First-principles data

At the PBEsol level, Mo2GaC MAX phase [P63/mmc] ((0001) biaxial strain, ε = +1%) shows a lowest optical phonon frequency at Γ (imaginary shown as negative) of 81.98 1/cm.
At the r2SCAN+SOC level, LiPF6 [Fm-3m] shows a cell volume per atom of 12 Å3/atom.
According to PBEsol, Hf2TiMnAl3 [P6mm] (remark: without LO-TO splitting) has a highest-frequency Γ mode without LO–TO splitting of 504 1/cm.
At the OFR2 level, TaSi2 [Cmcm] (lattice parameters set to HfSi2 values) shows a density of electronic states g(E) within roughly 0.2 eV on either side of the Fermi level of 0.427 states/eV per atom.
According to PBEsol, InBAl3Sb5 [Imm2] has a cell volume per atom of 28 Å3/atom.
As measured, LiNbO3 (R3c) has a volume of 10.62 Å³/atom (293 K, diffraction). At the PBEsol level, ferroelectric LiNbO3 [R3c] shows a cell volume per atom of 11 Å3/atom.
At the r²SCAN level, TaRuSi [Cmcm] shows a mass density of 11.65 g cm⁻³, a nearest-neighbor distance averaged over all atoms of 2.464 Å, a unit-cell edge length a of 3.597 Å, a unit-cell parameter b of 9.246 Å, a c lattice constant of 5.314 Å and an average distance from the Ru site to its 6 nearest neighbors of 2.486 Å.
According to r2SCAN+D3(BJ), V2TiMoS8 [Pmm2] has an enthalpy of formation of -1.1 eV atom⁻¹.
At the WC level, Ru4NiPt3P4 [P-43m] (remark: doubtful) shows a density of electronic states g(E) within roughly 0.4 eV on either side of the Fermi level of 0.519 states/eV per atom.
According to rev-vdW-DF2, AlPS4 [P222] (remark: without LO-TO splitting) has a highest-frequency Γ mode without LO–TO splitting of 574 1/cm.
According to r²SCAN, ZnTl2SiP4 [I-42m] (remark: without LO-TO splitting) has a highest-frequency Γ mode without LO–TO splitting of 440 1/cm.
According to PET-MAD-S 1.6 (machine-learned potential), A15 V3Ga has a lowest optical phonon frequency at Γ (imaginary shown as negative) of 100.9 1/cm.
According to r²SCAN, Cs2KAlCl6 [Fm-3m] has a mass density of 3.006 g cm⁻³, a nearest-neighbor distance averaged over all atoms of 2.687 Å, a unit-cell edge length a of 10.64 Å and an average distance from the Cl site to the atoms in its nearest-neighbour shell of 2.334 Å.
According to r²SCAN, Cs2SeI4 [I4/mmm] (+1.2% biaxial strain in the (001) plane) has a perpendicular strain ε⊥ along the (001) normal of -0.993 %.
At the r²SCAN level, Sc2TaTi3Fe6 [I4mm] shows an enthalpy of formation of -0.1 eV atom⁻¹.
According to r2SCAN0, BiPS2I2 [Pm] has a calculated Eg of 2.1 eV.
At the MACE-MPA-0 (machine-learned potential) level, V10NiPt [P-1] shows an enthalpy of formation of -0.2 eV atom⁻¹.
According to PBEsol, BaMgZn [P4/nmm] (lattice parameters set to BaMgAu values) has a phonon resistivity ρph perpendicular to c at room temperature of 25.01 micro-ohm cm, an electron-phonon coupling parameter of 0.445 and an electron mean free path at room temperature of 5.274 nm.
According to r²SCAN, ε-Bi2O3 [Pccn] ((100) biaxial strain, ε = +3%) has a strain energy of 8.597 meV atom⁻¹ and a mean in-plane stress σ∥ (positive = tensile) of 2.400 GPa.
At the PBEsol level, Cu2Ga2SeTe3 [C2] shows a Hill shear modulus of 27.53 GPa, a Young's modulus E in the Hill approximation of 71.53 GPa, a Poisson's ratio (Voigt–Reuss–Hill average) of 0.299, a longitudinal acoustic velocity (polycrystalline average) of 4.015 km s⁻¹ and a speed of sound (shear waves, polycrystal) of 2.149 km s⁻¹.
According to PBEsol, Mg4HgO5 [I4/m] has a cell volume per atom of 11 Å3/atom.
At the DSH level, K2NbSbO6 [Fm-3m] shows a calculated direct band gap of 5.083 eV.
According to r²SCAN, NaLi2As [R3m] has a mass density of 2.246 g cm⁻³, a nearest-neighbor distance averaged over all atoms of 2.612 Å, a unit-cell edge length a of 4.383 Å, a c lattice constant of 14.91 Å and an average distance from the As site to its 10 nearest neighbors of 2.815 Å.
According to PBEsol+SOC, Ru2FePd5 [I4/mmm] (remark: not the ground state) has a density of electronic states g(E) within roughly 0.2 eV on either side of the Fermi level of 1.342 states/eV per atom, a maximum spin magnetic moment on a single atom of 3.201 μ_B and a maximum on-site orbital magnetic moment (absolute value) of 0.073 μ_B.